Task: estimate the r2SCAN+rVV10 result for As2Sn2Sr (space group R-3m).
Answer: enthalpy of formation -0.66 eV atom⁻¹

Task: estimate the G0W0 with spin-orbit coupling result for caesium sodium bismuth chloride (space group P-3m1).
Answer: calculated E_g 5.00 eV
When Cs2NaBiCl6 (Fm-3m) is measured, the optical gap is 3.1 eV (powder, diffuse reflectance).

Q: What does r2SCAN give for Gd2HPt6 (space group R3m)?
A: The enthalpy of formation is -0.90 eV atom⁻¹.

Q: What does r2SCAN+rVV10 give for zinc carbodiimide (space group I-42d)?
A: The density is 3.42 g cm⁻³, the E_hull (compound itself excluded from the hull) is -121 meV/atom and the atomization energy per atom is 4.91 eV atom⁻¹.

Task: estimate the ΔSCF r2SCAN result for the OV⁰ defect in cubic SiC at a strain of (+1.8, +1.8, 0)%.
Answer: zero-phonon energy E_ZPL 1.006 eV

Task: estimate the PBE result for LuIr3 (space group Pm-3m).
Answer: mean atomic volume 16.2 A^3/atom

Q: What does r2SCAN+D4 give for scandium oxyiodide (space group C2/m)?
A: The density is 4.61 g cm⁻³ and the E_hull (compound itself excluded from the hull) is -18 meV/atom.

Task: estimate the r2SCAN result for O9Rb8Sb2 (space group P-1).
Answer: enthalpy of formation -1.59 eV atom⁻¹

Task: estimate the r2SCAN+rVV10 result for In2Ni (space group Fm-3m).
Answer: magnetic moment per atom 0.00 μB/atom

Task: estimate the HSE06 result for F4LiRh (space group P21/c).
Answer: calculated E_g 3.07 eV

Task: estimate the r2SCAN result for CsGe2Rh2 (space group I4/mmm).
Answer: density 6.37 g cm⁻³, E_hull (compound itself excluded from the hull) 24 meV/atom, atomization energy per atom 4.33 eV atom⁻¹ and density of states at the Fermi energy 0.50 per eV per atom

Q: What does band alignment in G0W0 (on r2SCAN's bands) give for thorium nitride iodide (001) (space group P4/nmm)?
A: The ionization energy (G0W0) is 6.75 eV and the electron affinity χ at the G_0W_0 level is 2.46 eV.

Task: estimate the r2SCAN+rVV10 result for Cd3Cl2O2 (space group P21/c).
Answer: mean atomic volume 19.4 A^3/atom

Task: estimate the PBEsol result for Pt2Y (space group Fd-3m).
Answer: mean atomic volume 18.3 A^3/atom
Experimentally, it has a volume of 18.12 Å³/atom (diffraction).

Task: estimate the VASP (PBEsol with hybrid band edges) result for Si, doped with 10^19.23 cm⁻³ B, grown at 1100 °C.
Answer: log₁₀(p/cm⁻³) 19.23, base-10 logarithm of the compensating charge per cubic centimeter 12.36 and supersaturation Δμ -0.260 eV

Q: What does our DFT code (PBEsol) give for the Si supercell with 1 Ga inserted and 3 Si deleted (structure no. 933912)?
A: The E − E_initial is -0.52 eV.